Calculated properties

Mn2As2O7 (space group C2/m), spins ferromagnetic / PBEsol+U / magnetic moment 0.91 μ_B/atom
Mn2FeAs (space group F-43m) / HSE (remark: doubtful) / magnetic moment 0.63 μ_B/atom
L12 CoPt3, -0.5% uniaxial strain along [001] / LDA+SOC / magnetic moment 0.64 μ_B/atom; vs measured: unstrained Co0.25Pt0.75 (Pm-3m): saturation moment per atom 0.7 μB
CrNi3Al2 (space group Cmmm), spins up-up-down / DFT-LDA / magnetic moment 0.19 μ_B/atom
U4ReOsAl6 (space group P-3m1), +4.5% uniaxial strain along [0001], other dimensions held / GGA-PBEsol / magnetic moment 0.71 μ_B/atom
Ag2Sb2MnSe6 (space group C2), C2 order with 67% unlike pairs / r²SCAN / magnetic moment 0.37 μ_B/atom
MnCuCoAl (space group F-43m) / r²SCAN / magnetic moment 1.30 μ_B/atom
Rb3RhO4 (space group I4/mmm), on the lattice of Cs3RhO4 / GGA-PBEsol / magnetic moment 0.25 μ_B/atom
titanium nickel tin (TiNiSn) (space group F-43m), on the lattice of ZrNiSn / HSE / magnetic moment 0.00 μ_B/atom
Mn4As3 (space group C2/m) / HSE (remark: not the ground state) / magnetic moment 1.98 μ_B/atom
CsMnCl3 (space group Pm-3m), -3% biaxial strain in the (001) plane / PBEsol+SOC / magnetic moment 0.00 μ_B/atom
La2Fe2O3S2 (space group I4/mmm) / GGA-PBEsol (remark: doubtful: two programs disagree under PBEsol) / magnetic moment 0.84 μ_B/atom
Mg2GdPd (space group I4/mmm) / LDA (VWN) / magnetic moment 0.00 μ_B/atom
TiV2NbO8 (space group P2/m), at 2.5 GPa / DFT-LDA / magnetic moment 0.21 μ_B/atom
C12H14MnN4O14 (space group P-1), at 1.5 GPa / rVV10 / magnetic moment 0.07 μ_B/atom
B2 iron monoaluminide / HSE (remark: doubtful: the cells may be in different spin or electronic states, so their differences needn't come from the stated change) / magnetic moment 0.43 μ_B/atom
PtV2Ge4 (space group R-3m) / r2SCAN+rVV10 / magnetic moment 0.44 μ_B/atom
CrZrN2 (space group C2/m), spins parallel / GGA-PBEsol / magnetic moment 0.54 μ_B/atom
Cs3RbIr2Cl2Br10 (space group Pmm2), at 4 GPa / HSE12 / magnetic moment 0.11 μ_B/atom
NpAu2Ge2 (space group I4/mmm) / AM05 (remark: not the ground state) / magnetic moment 0.81 μ_B/atom
Ta2MnCuPt12 (space group I4/mmm), +1% biaxial strain in the (001) plane, other dimensions held / r²SCAN / magnetic moment 0.31 μ_B/atom
CrBi4Te7 (space group C2/m), +1.6% biaxial strain in the (010) plane, other dimensions held / HSE / magnetic moment 0.33 μ_B/atom
CrSeBr (space group C2/m), spins up-up-down / r2SCAN+rVV10 / magnetic moment 0.33 μ_B/atom
Ir4CoAl5 (space group P4/mmm), +2.4% biaxial strain in the (001) plane, other dimensions held / GGA-PBEsol / magnetic moment 0.04 μ_B/atom